First-principles data

compound & space group & system & expt. & theory & remark & result \\
\hline
Mo2IrRh & Cmmm & - & - & HSE06 & - & density of states within about 0.2 eV of the Fermi level 0.389 states/eV per atom; mean Fermi velocity 7.964 10⁵ m/s \\
chalcopyrite ZnGeAs$_2$ & - & +3.6% (001) biaxial strain, out-of-plane dimension fixed & unstrained ZnGeAs2 (I-42d): highest zone-centre phonon 276 cm⁻¹ (room-temperature micro-Raman) & PET-OMAD-S (machine-learned potential) & without LO-TO splitting & highest zone-center phonon frequency 245 cm⁻¹ \\
Lu$_3$O$_4$Br & #123 & - & - & r2SCAN+D3(BJ)-ATM & - & formation energy -3.5 eV per atom \\
Ta$_4$CN & #164 & - & - & SevenNet-l3i5 (machine-learned potential) & - & elastic constant C44 91.57 GPa; Poisson's ratio (Hill average) 0.346; longitudinal speed of sound in a polycrystal 5.058 km/s; transverse speed of sound in a polycrystal 2.454 km/s; elastic Debye temperature 342.1 K \\
NaLiTa2S4 & P-3m1 & -0.5% biaxial strain in the (0001) plane & - & PBEsol & - & volume 16 Å³ per atom \\
In3GaAlAs5 & Imm2 & - & - & PET-OMAD-S (machine-learned potential) & without LO-TO splitting & highest zone-center phonon frequency 346 cm⁻¹ \\
Mn$_2$Ni$_3$Cu & #123 & - & - & HSEsol & doubtful: it relaxed to a cell whose proportions differ from the given one's by over 8% & density of states within about 0.4 eV of the Fermi level 0.248 states/eV per atom; largest spin moment on one atom 4.179 μB \\
IrZnGa & #189 & - & - & PET-OMat-S (machine-learned potential) & - & bulk modulus 149 GPa \\
FeCo2Pt6Ni3 & C2/m & - & - & EAM (force field) & - & transverse speed of sound in a polycrystal 1.887 km/s; elastic Debye temperature 271.5 K \\
CdMgS$_2$ & #160 & - & - & PBEsol & - & lowest optical phonon at the zone centre (negative if imaginary) 36.43 cm⁻¹ \\
YSc2Al3N6 & P-3m1 & - & - & rVV10 & - & calculated band gap 0.2 eV \\
CdHgZn$_2$Te$_4$ & #8 & - & - & HSE06 & - & shortest distance from Cd to its first shell of neighbours 2.818 Å; longest distance from Cd to its first shell of neighbours 2.837 Å \\
Zr6C5 & C2/m & - & - & PBEsol & - & lowest optical phonon at the zone centre (negative if imaginary) 185.1 cm⁻¹ \\
L21 MnCo$_2$Sn & - & -3% [110] uniaxial strain & - & PBEsol & - & lowest optical phonon at the zone centre (negative if imaginary) 201.0 cm⁻¹ \\
AlPTeSe$_3$ & #1 & - & - & OFR2 & - & hole mass (harmonic mean over directions) 0.724 m_e \\
Mo3WO12 & P1 & - & - & r²SCAN & - & volume 13 Å³ per atom \\